crystal  symmetry  system  experiment  functional  theoretical lowest direct band-gap energy E_dir [eV]
cubic BP  -  P = 10 GPa  BP (F-43m): smallest direct gap = 4.25 eV (film, photo- and electroreflectance)  DFT-r2SCAN  3.735
ordered Al0.25In0.75N  P-43m  -  -  GW (G0W0@PBEsol)  1.157
rock-salt MgO  -  -  band gap = 7.7 eV (approximate)  PBE0@PBE  7.195
ZnTe  F-43m  -1.5% isotropic strain within the (001) plane  unstrained ZnTe (F-43m): band gap = 2.26 eV  DFT-PBE  1.094